{"formula": "vacancy-ordered double perovskite cesium hexachloroplumbate(IV)", "case": "(110) face, 15.3 Å thin film", "xc": "PBE", "average distance from each atom to its closest neighbor [Å]": 2.819, "film thickness measured between the outermost atomic centers [Å]": 14.97, "shortest interatomic distance [Å]": 2.541}
{"formula": "tetragonal ThSbTe(100)", "sg": "P4/nmm, #129", "case": "8.8 Å thin film", "xc": "r2SCAN", "E_surf [J/m²]": 0.68}
{"formula": "Sn3SSe5", "sg": "Cm", "case": "sheet, 1 layer", "xc": "PBE+D3(BJ)", "cleaving energy [J/m²]": 0.36}
{"formula": "tetragonal Zn3SeTe2", "sg": "I-4m2, #119", "xc": "PBEsol", "a [Å]": 4.199, "c lattice constant [Å]": 17.69}
{"formula": "wulfenite (lead molybdate)", "sg": "I41/a, #88", "xc": "PET-OMat-S (machine-learned potential)", "volume per atom [Å³ per atom]": 15.5, "experiment": "volume 14.88 Å³/atom (diffraction)"}
{"formula": "hexagonal ZrNbN2(11-20)", "sg": "P-6m2, #187", "case": "9.2 Å thin film", "xc": "r2SCAN+rVV10", "DOS within ~0.2 eV of E_F [states/eV per atom]": 0.500}
{"formula": "tetragonal CuPtAl6", "sg": "P4/mmm, #123", "xc": "r2SCAN", "computed band-gap energy [eV]": 0.00}
{"formula": "trigonal ZrSn3Se8", "sg": "P-3m1, #164", "case": "Se-site I (I_Se) (next to 3 Sn), 6.25% I doping", "xc": "HSE03", "remark": "doubtful", "total spin moment per cell [Bohr magnetons]": 0.000, "largest single-site spin moment (m_max) [Bohr magnetons]": 0.000}
{"formula": "AlGaO3", "sg": "R3c", "case": "(11-20) surface, 4.9 Å film", "xc": "PBE", "computed lowest direct bandgap [eV]": 2.129, "experiment": "AlGaO3 (alloy, R-3c): band gap 6.45 eV (film, XPS energy-loss onset)"}
{"formula": "tetragonal Pd3Pt5", "sg": "I4/mmm, #139", "xc": "LDA", "remark": "doubtful: it includes the strain energy of another functional's geometry", "mixing energy relative to Pt and Pd in the Fm-3m structure [meV atom⁻¹]": -33.81}
{"formula": "Sr2HfTiO6", "sg": "I4/m", "xc": "LDA", "remark": "doubtful", "hole eff. mass (directional harmonic avg.) [m_0]": 2.069}
{"formula": "monoclinic ordered AlAs0.2Sb0.5P0.3", "sg": "Pm, #6", "xc": "PBEsol", "volume per atom [Å³ per atom]": 25.0}